Computed values

Compound; Symmetry; Method; Remark; Result; experimental value
Tl2PrPmS4; P2/m; r²SCAN+rVV10 shifted to the HSE06 gap; -; "RI at 589 nm (along b) 2.76; refractive index n along [100] at λ = 589 nm 2.76; index of refraction at 589 nm for light polarized perpendicular to the ab-plane 2.79"; -
SrCaF5; P4/mmm; DFT-r2SCAN; -; "imaginary part of the dielectric constant due to interband transitions at 3 eV 0.09; imaginary part of the dielectric constant due to interband transitions at 5 eV 0.00"; -
BaCaMgSbP; Cmc21; r²SCAN+rVV10; -; "electron effective mass along a 0.17 m_e; electron mass parallel to the c-axis 0.82 m_e; electron effective mass along b 1.1 m_e"; -
C2H3AgN3O4Re; P-1; r²SCAN+rVV10 shifted to the HSE06 gap; -; "refractive index at 589 nm nearly parallel to a* 1.87; real part of the refractive index at 589 nm with the electric field 22° off the b axis 1.97; refractive index (589 nm, 22° from c) 1.99"; -
Ba2EuB6O12; R-3; DFT-r2SCAN; -; "absolute value of eQV_zz/h at the europium nucleus 389 MHz; position of the highest-frequency peak in the europium NQR spectrum 117 MHz; electric field gradient (EFG) V_zz at boron nuclei 2.54 ×10²¹ V/m²; electric field gradient asymmetry η at the boron nucleus 0.64; absolute value of eQV_zz/h at the boron nucleus 2.49 MHz; position of the highest-frequency peak in the boron NQR spectrum 1.33 MHz"; -
SrIn2Sn6; Cmmm; DFT-r2SCAN; -; D(E_F) 0.40 per eV per atom; -
TbAl2Ge2; P-3m1; DFT-r2SCAN; -; V/N 21 Å³ per atom; volume = 20.72 Å³/atom (diffraction)
Ti4MoTe4; I4/m; DFT-HSE06; -; calculated band gap 0.1 eV; -
K3Na(SeO4)2; C2/c; DFT-r2SCAN; -; "electric field gradient (EFG) V_zz at sodium nuclei -0.198 ×10²¹ V/m²; electric field gradient asymmetry η at the sodium nucleus 0.64; absolute value of eQV_zz/h at the sodium nucleus 0.498 MHz; position of the highest-frequency peak in the sodium NQR spectrum 0.265 MHz; electric field gradient (EFG) V_zz at selenium nuclei -2.58 ×10²¹ V/m²; electric field gradient asymmetry η at the selenium nucleus 0.47"; -
cesium hydroselenide; P21/m; r²SCAN+rVV10; -; V/N 28 Å³ per atom; -
MgZr(BO3)2; R-3; DFT-r2SCAN; -; elastic constant C15 13.9 GPa; -
LaPtGe2; Cmcm; DFT-r2SCAN; metallic, and in good metals electrons carry most of the heat; "electronic thermal conductivity from the Wiedemann–Franz law at 300 K 25 W/mK; bulk modulus divided by modulus of rigidity 2.21; compressional wave velocity 4.26 km/s; v_t 2.26 km/s; mean sound velocity v_m 2.53 km/s; θ_Debye 272 K; κ_ph,min 0.64 W/mK"; -
Yb2Au2Pb; P4/mbm; DFT-r2SCAN; -; D(E_F) 0.81 per eV per atom; -
Tl3MgIn3Br8; R-3m; r²SCAN+rVV10; -; "Bader partial charge averaged over Tl sites 0.67 e; Bader partial charge averaged over Mg sites 1.72 e; Bader partial charge averaged over In sites 0.73 e; Bader partial charge averaged over Br sites -0.74 e"; -
Zr3FeAl3Sn2; P-62m; DFT-r2SCAN; -; "ω_p 2.24 eV; Fermi-surface rms average of v_F 2.91 ×10⁵ m/s; figure of merit ρ_0λ 31.6 ×10⁻¹⁶ Ω m²; lowest Drude plasma frequency 1.19 eV; maximum plasma frequency 2.62 eV; resistivity–mean free path product along the best axis 23.7 ×10⁻¹⁶ Ω m²"; -
barium carbodiimide; R-3c; r²SCAN shifted to the HSE06 gap; -; "photon energy hν at the 1 per micron onset of direct absorption 3.88 eV; calculated optical absorption onset relative to E_g 0.59 eV; photon energy hν at the 10 per micron onset of direct absorption 5.13 eV; direct-transition absorption coefficient α(589 nm) 0.00 per μm; limiting efficiency of a 0.5-micrometre-thick solar cell based on the direct absorption spectrum 0.3 %"; -
ThIrAl; P-62m; DFT-r2SCAN; -; "reflectivity at 450 nm 48 %; reflectivity at 550 nm 49 %; reflectivity at 633 nm 52 %; reflectivity at 650 nm 52 %"; -
C4H4CuN3O3; Pnma; r²SCAN+rVV10; -; "electron effective mass along a 1.6 m_e; electron mass parallel to the c-axis 1.8 m_e; electron effective mass along b 2.2 m_e"; -
YAuOSe; Cmme; DFT-r2SCAN; -; "Y–O nearest-neighbor distance 2.26 angstrom; Au–Se nearest-neighbor distance 2.53 angstrom"; -
ordered ZnGa1.5Al0.5; Cmmm; DFT-r2SCAN; -; "imaginary part of the dielectric constant due to interband transitions at 3 eV 6.9; imaginary part of the dielectric constant due to interband transitions at 5 eV 1.7"; -
CrPu(BO3)2; R-3; r²SCAN+U; -; enthalpy of formation -2.9 eV per atom; -
lithium hexachlorozirconate; P-31c; r²SCAN+rVV10; -; enthalpy of formation -2.2 eV per atom; -
LaCuSi; I41md; DFT-r2SCAN; -; "Cu–Si nearest-neighbor distance 2.41 angstrom; La–Cu nearest-neighbor distance 3.17 angstrom"; -
SrMn2P2; I4/mmm; DFT-r2SCAN; -; "rate of change of the band gap with pressure -44.8 meV/GPa; calculated slope of E_g versus the natural logarithm of volume 2.45 eV; calculated volume deformation potential of the minimum direct band gap 2.23 eV; volume dependence of the magnetic moment, ∂ln m/∂ln V 0.47; bulk modulus under hydrostatic loading 54.7 GPa"; -